Computed values

Task: estimate the MACE-MPA-0 (machine-learned potential) result for Ni4AuCuSn2 [R-3m].
Answer: Hill-averaged shear modulus GH 26.57 GPa, Young's modulus E in the Hill approximation 75.38 GPa, elastic modulus C11 238.5 GPa, elastic modulus C12 125.9 GPa, elastic modulus C13 106.5 GPa and elastic modulus C33 233.7 GPa

Task: estimate the DFT-LDA result for GeSiCSn [P3m1].
Answer: electronic density of states near the Fermi level (within about 0.2 eV) 0.057 states/eV per atom

Q: What does DFT (PBE) give for Se substituting for N (site 2 of 4) in NbMoN2 [P3m1] (6.25% Se)?
A: The electronic density of states near the Fermi level (within about 0.4 eV) is 0.355 states/eV per atom.

Q: What does DFT (PBEsol) give for LaTiAl4(11-20) surface [P6/mmm] (d_slab = 4.5 Å)?
A: The electron work function is 4.24 eV.

Task: estimate the PET-MAD-S 1.6+D3(BJ) (machine-learned potential) result for Sb4SeS3Te2 [Pm].
Answer: E_form -0.20 eV atom⁻¹

Task: estimate the DFT-LDA result for a two-dimensional crystal of rhombohedral WS2 (2-layer) (remark: doubtful).
Answer: ionisation energy 5.26 eV
Experiment gives WS2 (R3m) an ionisation energy of 5.74 eV (film, 1 layer).

Task: estimate the r2SCAN meta-GGA result for a neutral missing silicon atom (V_Si) (site 1 of 2) in ordered Sn0.2Si0.3Ge0.5 [Cm] (calculated in a cell of 30 atoms).
Answer: average outward breathing displacement of the defect's nearest neighbours -0.352 Å and maximum change in position of a host atom 0.407 Å

Task: estimate the HSE06@PBE result for NaLi2H3(10-10) surface [P-3m1] (d_slab = 5.3 Å).
Answer: electron affinity χ 1.84 eV